DFT results

antiperovskite Fe3GaC, no spin; LDA; density of states within about 0.4 eV of the Fermi energy: 1.339 states/eV per atom
rhombohedral W2Fe4ZnSn (space group R-3m), spins ferromagnetic; r2SCAN; density of states within about 0.4 eV of the Fermi energy: 0.802 states/eV per atom; spin polarisation near the Fermi level: -43.82 %; maximum spin magnetic moment on a single atom: 2.143 μ_B
monoclinic Au3Ag4In5 (space group Cm), -0.75% biaxial strain in the (010) plane; optB88-vdW; density of states within about 0.4 eV of the Fermi energy: 0.310 states/eV per atom; mean in-plane stress (negative in compression): -0.839 GPa
cubic V4GaS8; LDA; density of states within about 0.4 eV of the Fermi energy: 0.731 states/eV per atom; maximum spin magnetic moment on a single atom: 0.003 μ_B; vs experimental value: V4GaS8 (R3m): ordered moment 0.3 μB (for V, the larger of two sites' moments, at 1.5 K, by neutron diffraction, on a powder)
orthorhombic Hf3Ni2Si3 (space group Cmcm), +3.6% biaxial strain in the (100) plane; PBE; density of states within about 0.4 eV of the Fermi energy: 0.499 states/eV per atom
monoclinic Be2NiZnAl2 (space group Pm), at 8 GPa; LDA; density of states within about 0.4 eV of the Fermi energy: 0.307 states/eV per atom
TiRuSi (space group Pnma); PBE; density of states within about 0.4 eV of the Fermi energy: 0.606 states/eV per atom
monoclinic Ta3VC4 (space group P2_1/m); RPBE; density of states within about 0.4 eV of the Fermi energy: 0.381 states/eV per atom
cubic spinel cobalt ferrite; PBEsol; density of states within about 0.4 eV of the Fermi energy: 0.876 states/eV per atom; spin polarisation near the Fermi level: -17.54 %; maximum spin magnetic moment on a single atom: 2.915 μ_B
tetragonal Co3NiSi8 (space group I4/mmm); PBEsol; density of states within about 0.4 eV of the Fermi energy: 0.262 states/eV per atom
cubic perovskite SrFeO3 (space group Pm-3m), spins ferromagnetic; revTPSS; density of states within about 0.4 eV of the Fermi energy: 0.226 states/eV per atom; spin polarisation near the Fermi level: -29.47 %; maximum spin magnetic moment on a single atom: 2.859 μ_B; vs experimental value: SrFeO3 (cubic perovskite, Pm-3m): ordered moment 2.7 μB (for Fe, spiral order, near-stoichiometric oxygen)
In2NAs (space group Pm); r2SCAN; density of states within about 0.4 eV of the Fermi energy: 0.097 states/eV per atom
tetragonal Rh2NiAgAl12 (space group I4/mmm); PBE; density of states within about 0.4 eV of the Fermi energy: 0.359 states/eV per atom
trigonal Pb5Ge11 (space group P3m1); rev-vdW-DF2 (remark: doubtful: the k-mesh, or the interpolation on it, may be too coarse); density of states within about 0.4 eV of the Fermi energy: 0.242 states/eV per atom
monoclinic VNb2TaO8 (space group Pm), +2.25% shear strain between [010] and [100]; PBEsol; density of states within about 0.4 eV of the Fermi energy: 0.486 states/eV per atom; spin polarisation near the Fermi level: 34.51 %; maximum spin magnetic moment on a single atom: 1.771 μ_B; elastic strain energy: 1.652 meV atom⁻¹; shear stress component: 2.066 GPa
AuInTe2 (space group P-6m2), at 0.5 GPa; PBEsol; density of states within about 0.4 eV of the Fermi energy: 0.481 states/eV per atom
hexagonal WV2ReS8 (space group P-6m2), +1.5% shear strain between [1-100] and [0001]; PBE+D3(BJ); density of states within about 0.4 eV of the Fermi energy: 0.500 states/eV per atom; spin polarisation near the Fermi level: -6.04 %; maximum spin magnetic moment on a single atom: 0.472 μ_B; elastic strain energy: 0.238 meV atom⁻¹; shear stress component: 0.304 GPa
orthorhombic WMo2VS8 (space group Pmm2), +3% biaxial strain in the (001) plane; LDA; density of states within about 0.4 eV of the Fermi energy: 0.248 states/eV per atom
rock-salt hafnium mononitride; PBEsol; density of states within about 0.4 eV of the Fermi energy: 0.288 states/eV per atom; Voigt–Reuss–Hill shear modulus: 168.8 GPa; Young's modulus (Voigt–Reuss–Hill average): 423.0 GPa; S-wave velocity of the polycrystalline material: 3.470 km/s; Θ_D (elastic): 509.7 K; elastic constant C11: 518.8 GPa; vs experimental value: shear modulus 202 GPa (cubic), Young's modulus 420 GPa (ceramic, 298 K, stoichiometric, porosity unknown), Debye temperature 421 K (B1, calorimetric, computed per mole of metal atoms only, low-temperature specific heat), C11 679 GPa (295 K, neutron scattering)
monoclinic RuCoNiGe6 (space group C2/c); PBE; density of states within about 0.4 eV of the Fermi energy: 0.484 states/eV per atom; total energy with respect to the Imm2-ordered phase: 0.064 meV atom⁻¹
monoclinic ZrWO4 (space group Pc); PBE; density of states within about 0.4 eV of the Fermi energy: 0.381 states/eV per atom
tetragonal YZn4Al8 (space group I4/mmm); PBE; density of states within about 0.4 eV of the Fermi energy: 0.440 states/eV per atom
tetragonal NaNb4O5F (space group P4/mmm), -1% biaxial strain in the (001) plane; SCAN; density of states within about 0.4 eV of the Fermi energy: 0.197 states/eV per atom
bcc bismuth; PBEsol; density of states within about 0.4 eV of the Fermi energy: 0.678 states/eV per atom
Ni2PAs (space group Amm2); LDA; density of states within about 0.4 eV of the Fermi energy: 0.540 states/eV per atom
monoclinic Ti5NbC3N3 (space group Cm); PBEsol; density of states within about 0.4 eV of the Fermi energy: 0.325 states/eV per atom
hexagonal TaNb5N6 (space group P-6); PBEsol; density of states within about 0.4 eV of the Fermi energy: 0.139 states/eV per atom
cubic Fe5CdO8 (space group F-43m), at 6 GPa; PBE; density of states within about 0.4 eV of the Fermi energy: 0.575 states/eV per atom; spin polarisation near the Fermi level: -34.35 %; maximum spin magnetic moment on a single atom: 3.804 μ_B
tetragonal WMn (space group P4/mmm); PBEsol; density of states within about 0.4 eV of the Fermi energy: 1.210 states/eV per atom; maximum spin magnetic moment on a single atom: 0.724 μ_B
orthorhombic ordered Zr0.5Ti0.5VO4 (space group C222), -1.5% uniaxial strain along [100]; LDA; density of states within about 0.4 eV of the Fermi energy: 0.423 states/eV per atom; spin polarisation near the Fermi level: 87.01 %; maximum spin magnetic moment on a single atom: 1.022 μ_B
cubic LuPtBi (space group P-43m); r2SCAN (remark: doubtful); density of states within about 0.4 eV of the Fermi energy: 0.543 states/eV per atom
hexagonal SbVTe4 (space group P6_3/mmc); optB86b-vdW; density of states within about 0.4 eV of the Fermi energy: 0.719 states/eV per atom; spin polarisation near the Fermi level: 34.17 %; maximum spin magnetic moment on a single atom: 1.223 μ_B